DFT results

crystal, space group, case, method, remark, result, observed
K2B4O7, P-1, -, HSEsol, -, mean atomic volume 12 A^3/atom, volume = 11.92 Å³/atom (diffraction)
CsCdAuS2, Cmme, -, DFT-PBEsol, -, heat of formation -0.7 eV/atom, -
Eu2O2(SO4), C2/c, -, r²SCAN+D3, -, Eu spin moment 5.97 Bohr magnetons; O spin moment 0.15 Bohr magnetons, -
francisite (BiCu3O2(SeO3)2Cl), -, -, HSEsol, -, computed minimum direct band gap 3.28 eV, -
cubic perovskite TlMnCl3, -, -, DFT-PBEsol, in its own antiferromagnetic order, net magnetic moment μ 0.0 Bohr magnetons per atom, -
6H-Ba3ZnSb2O9, -, -, r²SCANh, -, heat of formation -2.3 eV/atom, -
Pd3P2S8, P-3m1, -, DFT-HSE06, -, heat of formation -0.4 eV/atom, -
Li3N, P6/mmm, on the r2SCAN structure, QSGW, -, computed bandgap 3.5 eV, band gap = 2.2 eV (300 K)
Cr2SiO4, Fddd, -, vdW-DF-cx, -, Cr spin moment 2.61 Bohr magnetons, -
TiOCl, Pmmn, -, DFT-r2SCAN, -, isotropic shear modulus 20.4 GPa; polycrystalline Young's modulus E 49.5 GPa; orientation-averaged Poisson's ratio 0.210; elastic modulus C11 79.4 GPa; elastic modulus C12 23.7 GPa; elastic modulus C13 8.5 GPa, -
zinc-blende CuCl, F-43m, -, B3LYP, -, incompressibility 41 GPa, bulk modulus = 39.3 GPa (sphalerite)
Heusler Pd2TiIn, -, -, AM05, -, mean atomic volume 16 A^3/atom, -